Simulation summary

Ga3InN4 (R3m) by PBEsol (remark: doubtful) => lattice thermal conductivity parallel to c (300 K) 41.22 W/mK; vs observed: In0.25Ga0.75N (alloy, P63mc): thermal conductivity = 2.8 W/(m K) (film, 608 nm, 295 K, time-domain thermoreflectance)
LiS8 (C2) by r2SCAN => S-site bond distance averaged over the first neighbor shell 1.905 angstrom
AlTi2C (R-3m) by WC => ΔE_f -0.75 eV/atom
TiCu2Fr2Te4 (C222) by r2SCAN => atomic volume 33.9 A^3/atom
NbTlBa2O6 (I4/m) by LDA => ΔE_f -2.83 eV/atom
A15 Nb3Ge by r2SCAN => a 5.147 angstrom, crystallographic density D_x 8.556 g/cc, mean nearest-neighbour (NN) spacing 2.650 angstrom, minimum distance from Nb to its nearest neighbors 2.574 angstrom, maximum first-shell bond length around niobium 3.152 angstrom; vs observed: a = 5.166 Å (β-W), density = 8.47 g/cm³ (β-W type, X-ray density)
InRhIrHf (I-4m2) by r2SCAN => ρλ figure of merit for c-axis transport 6.298 10⁻¹⁶ Ω m²
In2SrBa2P4 (C2/m) by r2SCAN => atomic volume 28.4 A^3/atom